Ho5TeS4 (space group R-3m, rhombohedral) / r2SCAN meta-GGA / cell volume per atom 22 A^3/atom
cubic CaTa2O6 / r2SCAN+rVV10 / cell volume per atom 13 A^3/atom [lab value: CaTa2O6 (Pnma): volume 12.41 Å³/atom (diffraction)]
Mn15Ni16Zn (space group Fm-3m, cubic) / r2SCAN meta-GGA / cell volume per atom 12 A^3/atom
SrPd2Ga3 (space group Cmcm, orthorhombic) / r2SCAN meta-GGA / cell volume per atom 19 A^3/atom
BaHI (space group P4/nmm) / HSE06 hybrid DFT / cell volume per atom 29 A^3/atom [lab value: volume 30.56 Å³/atom (diffraction)]
monoclinic Nb6C5 (space group C2/m, monoclinic) / r2SCAN meta-GGA / cell volume per atom 12 A^3/atom [lab value: volume 12.00 Å³/atom (diffraction)]
TiWC2 (space group R-3m) / r2SCAN meta-GGA / cell volume per atom 10 A^3/atom
HoPt2Si (space group Pnma, orthorhombic) / r2SCAN meta-GGA / cell volume per atom 17 A^3/atom
ZrZn2Sn (space group P4/mmm) / r2SCAN meta-GGA / cell volume per atom 18 A^3/atom
Hf2In5 (space group P4/mbm) / r2SCAN meta-GGA / cell volume per atom 23 A^3/atom
Y2Mo3Si4 (space group P2_1/c, monoclinic) / r2SCAN meta-GGA / cell volume per atom 17 A^3/atom
Cs3Mg2Cl7 (space group I4/mmm) / r2SCAN+rVV10 / cell volume per atom 28 A^3/atom [lab value: volume 27.95 Å³/atom (diffraction)]
TlCu4Se3 (space group P4/mmm) / DFT (PBEsol) / cell volume per atom 19 A^3/atom
enargite-type Cu3PSe4 / HSE06 hybrid DFT / cell volume per atom 21 A^3/atom [lab value: volume 20.45 Å³/atom (diffraction)]
CsCuMgS2 (space group I-4m2, tetragonal) / HSE06 hybrid DFT / cell volume per atom 24 A^3/atom
Rb2IrF6 (space group P-3m1, trigonal) / r2SCAN meta-GGA / cell volume per atom 16 A^3/atom [lab value: volume 16.45 Å³/atom (296 K, diffraction)]
Bi24Ga7BO48 (space group Cm) / r2SCANh / cell volume per atom 15 A^3/atom
BaSrSiS4 (space group Pnma, orthorhombic) / HSE06 hybrid DFT / cell volume per atom 25 A^3/atom
TiGeO4 (space group P-42_1m, tetragonal) / r2SCAN+rVV10 / cell volume per atom 10 A^3/atom
Zr3PdGa3 (space group C2/m, monoclinic) / r2SCAN meta-GGA / cell volume per atom 19 A^3/atom
Zr4CN3 (space group R-3m) / DFT (PBEsol) / cell volume per atom 12 A^3/atom
SrIn2O4 (space group Pnma) / HSE06 hybrid DFT / cell volume per atom 13 A^3/atom [lab value: volume 13.10 Å³/atom (diffraction)]
V2Ga5 (space group P4/mbm, tetragonal) / r2SCAN+rVV10 / cell volume per atom 15 A^3/atom [lab value: volume 15.47 Å³/atom (diffraction)]
Na2NbI6 (space group R-3, rhombohedral) / r2SCAN+rVV10 / cell volume per atom 37 A^3/atom
Nb2Mo2AlC3 (space group P6_3mc, hexagonal) / r2SCAN meta-GGA / cell volume per atom 13 A^3/atom
GeSiSe4 (space group I-4) / r2SCAN meta-GGA / cell volume per atom 27 A^3/atom
La17Sc6RuO36 (space group P1, triclinic) / r2SCAN meta-GGA / cell volume per atom 16 A^3/atom
Cr2Rh3 (space group Cmcm, orthorhombic) / r2SCAN+rVV10 / cell volume per atom 13 A^3/atom
Na4USe5 (space group I4/m) / r2SCAN meta-GGA / cell volume per atom 25 A^3/atom
Ba2NiUO6 (space group Fm-3m, cubic) / r2SCAN+U / cell volume per atom 15 A^3/atom
Zr3GeMo8O32 (space group C2), no spin / r2SCANh / cell volume per atom 13 A^3/atom
Y12Si5S28 (space group P3, trigonal) / r2SCAN meta-GGA / cell volume per atom 21 A^3/atom